Simulation summary

YNiGa₂ (Cmcm, orthorhombic) / GGA-PBEsol / mean atomic volume 16.7 Å3/atom; vs expt.: volume 17.18 Å³/atom (diffraction)
BaCu4P2 (C2/m) / GGA-PBEsol / mean atomic volume 16.7 Å3/atom
Ta3Nb2VN3 (Cm) / GGA-PBEsol / mean atomic volume 12.7 Å3/atom
YNi₂Zn (Pmma, orthorhombic) / GGA-PBEsol / mean atomic volume 15.5 Å3/atom
TaNbVW₉ (Imm2, orthorhombic) / SOGGA11 / mean atomic volume 16.2 Å3/atom
barytocalcite BaCaC₂O₆ / MACE-MPA-0 (machine-learned potential) / mean atomic volume 13.9 Å3/atom; vs expt.: volume 13.32 Å³/atom (diffraction)
NaCa₃Ta₄N₈ (R3̄m, rhombohedral) / r²SCAN / mean atomic volume 12.0 Å3/atom
LuScAg₄O₈ (I4̄, tetragonal) / r²SCAN / mean atomic volume 11.9 Å3/atom
Ba₂Sc₂Au₂Te₃Se₃ (Pm, monoclinic) / r²SCAN / mean atomic volume 29.1 Å3/atom
Hf3Nb3CoSb2 (P-62m) / GGA-PBEsol / mean atomic volume 18.7 Å3/atom
Hf₃Zr₂SSe₉ (Cm, monoclinic) / rVV10 / mean atomic volume 25.6 Å3/atom
Co3Cu4 (R3m) / MACE-MPA-0 (machine-learned potential) / mean atomic volume 11.5 Å3/atom